First-principles data

| compound | symmetry | case | measured | method | remark | result |
|---|---|---|---|---|---|---|
| Ga2Se2Te | R-3m | - | - | rVV10 | - | single-crystal elastic constant C33 38.94 GPa; single-crystal elastic constant C44 2.95 GPa |
| cubic Ni | Fm$\bar{3}$m | - | ordered moment 0.6 μB (fcc, for Ni, 0 K, neutron diffraction) | r²SCAN | - | electronic density of states near the Fermi level (within about 0.2 eV) 1.209 states/eV per atom; Fermi velocity averaged over the Fermi surface 3.620 10⁵ m/s; spin polarization P close to the Fermi level -76.68 %; maximum atom-resolved spin moment 0.818 μ_B |
| tetragonal Co$_2$CuAl | P4/mmm | - | - | DFT-LDA | - | magnetization M 0.28 μ_B/atom |
| InGaAlP3 | Imm2 | +1% biaxial strain in the (001) plane | - | GGA-PBE | - | harmonic average of the effective mass of holes over crystal directions 0.217 m_0; total energy per atom referenced to zero strain 1.556 meV/atom; avg. in-plane stress (+ = tension) 1.094 GPa |
| hexagonal ordered Hf$_{0.5}$Zr$_{0.5}$ | P$\bar{6}$m2 | - | - | DFT-LDA | without LO-TO splitting | highest-frequency Γ mode without LO–TO splitting 145 cm^-1 |
| ordered In$_{0.5}$Ga$_{0.5}$S | - | sheet | - | MS2 | doubtful | E$_{vac}$ − E$_{VBM}$ 6.74 eV |
| rhombohedral VS$_2$ | R3m | cell parameters taken from NbS$_2$ | - | PBE+D3(BJ) | - | magnetization M 0.27 μ_B/atom |
| tetragonal WMoIrO$_9$ | P4mm | P = 6 GPa | - | DFT-LDA | doubtful: the average over energy may be far from the value at the Fermi level itself, and can even change the other way | electronic density of states near the Fermi level (within about 0.4 eV) 0.285 states/eV per atom |
| tetragonal PbCaTa$_2$O$_6$ | I$\bar{4}$2m | - | - | GGA-PBE | - | calculated bandgap energy 0.00 eV |
| monoclinic ordered In$_{0.6}$Ga$_{0.4}$As$_{0.4}$Sb$_{0.6}$ | Cm | - | - | SevenNet-l3i5 (machine-learned potential) | - | compression modulus 42 GPa |
| cubic NiFe | Pm$\bar{3}$m | - | Fe0.5Ni0.5 (alloy, Fm-3m): saturation moment per atom 1.65 μB (magnetisation) | GGA-PBEsol | - | magnetization M 1.74 μ_B/atom |
| trigonal SnSi$_5$C$_6$ | P3m1 | - | - | GGA-PBE | doubtful: it includes the strain energy of another functional's geometry | ΔH$_f$ 0.00 eV atom⁻¹ |